Computed values

| Compound | Space group | Case | Theory | Remark | Result | measured |
|---|---|---|---|---|---|---|
| C1 Cu1 Nb2 S2 | P3m1 | (11-20) plane strained biaxially by -0.5% | PET-OMat-S (machine-learned potential) | - | lowest optical phonon at the zone centre (negative if imaginary) 84.35 cm⁻¹ | - |
| TlHF2 | R-3m | -0.5% uniaxial strain along [0001] | PBEsol | - | lowest optical phonon at the zone centre (negative if imaginary) 76.19 cm⁻¹; mean electronic relative permittivity 2.464; long-wavelength refractive index (mean over directions) 1.570; birefringence (extraordinary less ordinary index) -0.032 | - |
| intermetallic W₆PtAg | Pm-3 | - | PET-OMAD-S (machine-learned potential) | - | volume 15.6 Å³ per atom | - |
| Cl1 F1 Pt1 Te1 | P-1 | - | rev-vdW-DF2 | - | energy of formation -0.88 eV per atom | - |
| intermetallic MgAuZn₂ | I4/mmm | - | r²SCAN | - | resistivity times mean free path, ρλ (in the basal plane) 12.25 10⁻¹⁶ Ω m²; resistivity times mean free path, ρλ (along c) 16.37 10⁻¹⁶ Ω m² | - |
| Mg2 S1 Se3 Zn2 | R3m | lattice parameters set to Cd₂Zn₂SSe₃ values | GW (G₀W₀@HSE06) | - | calculated smallest direct gap 3.177 eV | - |
| C2 In1 S1 Sc4 | P-6m2 | - | r²SCAN | - | volume 17.0 Å³ per atom | - |
| intermetallic TiV₂Mo₉ | Immm | - | HSE06 | - | calculated band gap 0.00 eV | - |
| diplatinum silicide | P4/nmm | - | PBEsol | - | energy of formation -0.60 eV per atom | Pt2Si (I4/mmm): formation enthalpy = -190 kJ/mol (298.15 K, calorimetry) |
| Ge1 I2 S1 Sr4 | P2/m | - | r²SCAN | - | energy of formation -1.68 eV per atom | - |
| Cl1 O6 Pt1 Rb1 | P312 | under uniaxial strain of -0.5% in the [0001] direction | HSE06 | - | calculated smallest direct gap 3.424 eV | - |
| ZnSe | P3m1 | on the lattice of ZnS | HSE06 | - | calculated smallest direct gap 3.052 eV | unstrained ZnSe (zincblende, F-43m): band gap = 2.67 eV |
| cadmium tin oxide (CdSnO₂) | I-42d | - | PBEsol | without LO-TO splitting | top optical phonon 413 cm⁻¹ | - |
| barium gold antimonide (Ba₂AuSb) | Fm-3m | - | rVV10 | - | calculated smallest direct gap 0.903 eV | - |
| FeIr2Al3 | P4/mmm | - | BEEF-vdW | without LO-TO splitting | top optical phonon 411 cm⁻¹ | - |
| Pt2B | P63/mmc | +2.25% shear strain between [0001] and [11-20] | LDA | - | density of states within about 0.2 eV of the Fermi level 0.576 states/eV per atom; energy relative to the unstrained cell -0.050 meV/atom; shear stress -0.026 GPa | - |
| rubidium silver rhodium hydride (Rb₂AgRhH₆) | P-3m1 | (0001) plane strained biaxially by -1.5% | r²SCAN | - | lattice constant a 5.878 Å; lattice constant c 5.307 Å; density 4.055 g/cm³; mean distance to the nearest neighbour 1.984 Å; shortest distance from H to its first shell of neighbours 1.672 Å; longest distance from H to its first shell of neighbours 1.672 Å | - |
| rubidium lanthanum bromide (Rb₃LaBr₆) | R-3 | - | LDA | - | energy of formation -2.10 eV per atom | - |
| intermetallic CrAu₄ | C2/m | (001) plane strained biaxially by +4.5%, remaining dimensions unchanged | HISS | - | density of states within about 0.4 eV of the Fermi level 0.258 states/eV per atom; largest spin moment on one atom 4.302 μB; energy relative to the unstrained cell 52.95 meV/atom; mean in-plane stress, positive in tension 9.534 GPa | unstrained CrAu4 (Au4X structure, I4/m): ordered moment = 3.2 μB (for Cr, literature magnetic measurement) |
| intermetallic Mg₆PdIn₂ | P-62m | - | HSE06 | - | calculated band gap 0.00 eV | - |
| BaSrAl2Ga2O8 | P-3 | +1% biaxial strain in the (0001) plane, other dimensions held | r²SCAN | - | static permittivity 15.8 | - |
| Zr3SnO8 | P-43m | - | LDA | - | volume 10.9 Å³ per atom | - |
| intermetallic NbAu₄ | I4/m | under uniaxial strain of -0.8% in the [001] direction | r²SCAN | - | density of states within about 0.2 eV of the Fermi level 0.878 states/eV per atom; energy relative to the unstrained cell 0.332 meV/atom; uniaxial stress, positive in tension -0.525 GPa | - |
| CsZnTlF4 | I4mm | - | G0W0+BSE | - | binding energy of the lowest direct exciton 0.921 eV; energy of the lowest bright exciton 5.979 eV; refractive index at 589 nm with excitons 1.751 | - |
| skippenite (Bi2Se2Te) | R-3m | +3.6% shear strain between [1-100] and [11-20] | optB86b-vdW | - | lowest optical phonon at the zone centre (negative if imaginary) 41.61 cm⁻¹ | - |
| Ba1 Ca1 S3 Se1 Sr2 | Pm | - | r²SCAN | - | energy of formation -2.39 eV per atom | - |
| intermetallic CsRb₃Au₂Bi₂ | Pm | - | r2SCAN+D3(BJ)-ATM | doubtful: it includes the strain energy of another functional's geometry | energy of formation -0.52 eV per atom | - |
| tin bismuth sulfide (SnBi₄S₇) | P-3m1 | under uniaxial strain of +1.2% in the [11-20] direction | r2SCAN+rVV10 | - | lowest optical phonon at the zone centre (negative if imaginary) 15.96 cm⁻¹ | - |
| Ti2MoPd | Fm-3m | - | PBEsol | - | volume 15.0 Å³ per atom | - |
| intermetallic Sc₄AgAl₃ | I4/mmm | - | PBEsol | - | bulk modulus 84 GPa | - |
| intermetallic La₃ZnIn₂ | P4/mmm | (001) plane strained biaxially by +1.5% | PBEsol | - | density of states within about 0.2 eV of the Fermi level 0.888 states/eV per atom; energy relative to the unstrained cell 1.813 meV/atom; mean in-plane stress, positive in tension 0.699 GPa | - |
| ZnAlBSe4 | I-4 | on the lattice of ZnAlBS4 | HSE06 | - | calculated band gap 3.36 eV | - |